Calculated properties

We ran r²SCAN on platinum(II) sulfide [P42/m] ((001) plane strained biaxially by -1.5%) and found that its volume is 16.9 Å³/atom. Measurements on unstrained PtS (P42/mmc) find a volume of 18.36 Å³/atom (diffraction).

We ran MACE-MPA-0 (machine-learned potential) on Co5Al3 [Im-3m] and found that its Hill shear modulus is 97.66 GPa, its Hill Young's modulus EH is 248.3 GPa, its elastic stiffness c11 is 265.9 GPa, its elastic stiffness c12 is 138.1 GPa, its elastic stiffness c44 is 129.8 GPa and its VRH Poisson's ratio is 0.271.

When MnP-type vanadium monosulfide ((001) plane strained biaxially by -0.5%) is calculated with r²SCAN (remark: without LO-TO splitting), the highest optical phonon frequency at Γ is 408 cm^-1.

We ran r2SCAN+rVV10 on palladium selenite [P21/m] and found that its unit cell dimension a is 3.870 angstrom, its b lattice parameter is 6.384 angstrom, its c-axis lattice parameter is 6.113 angstrom, its volumetric mass density is 5.165 g/cm³, its avg. NN distance rNN is 1.781 angstrom and its β angle of the conventional unit cell is 96.41 °. As measured, PdSeO3 (P21/m) has a = 3.888, b = 6.417, c = 6.105 Å (single crystal, 193 K, single-crystal X-ray diffraction, on the paper's own axes).

We ran GGA-PBEsol on WRh2Al [P4/mmm] and found that its formation enthalpy is -0.62 eV per atom.

When Mg4SnSe2Te3 [R3m] (-1% biaxial strain in the (0001) plane) is calculated with HSE06, the calculated band gap is 0.35 eV.

When ordered Sn0.1Si0.7Ge0.2 [Cm] is calculated with SCAN (remark: doubtful: it includes the strain energy of another functional's geometry), the formation enthalpy is 0.07 eV per atom.

When ScZrSnN [P-3m1] is calculated with HSE12+SOC, the volume is 16.9 Å³/atom.

When fluorine [I4/m] (under 1 GPa pressure) is calculated with HSE06+D3(BJ), the volume is 15.9 Å³/atom.

We ran rev-vdW-DF2 on Ca3SeC3 [P-6m2] and found that its elastic stiffness c13 is 19.27 GPa, its elastic stiffness c33 is 131.3 GPa, its elastic stiffness c44 is 25.13 GPa, its VRH Poisson's ratio is 0.285, its isotropic aggregate VP is 5.913 km/s and its transverse acoustic velocity vT in polycrystalline form is 3.241 km/s.

When Fr2Cs3HBr4 [Cm] is calculated with AM05, the effective mass of electrons is 0.62 m0.

We ran r2SCAN+SOC on InCu2Sn4 [R-3m] and found that its N(E) within ~0.2 eV of EF is 0.364 states/eV per atom.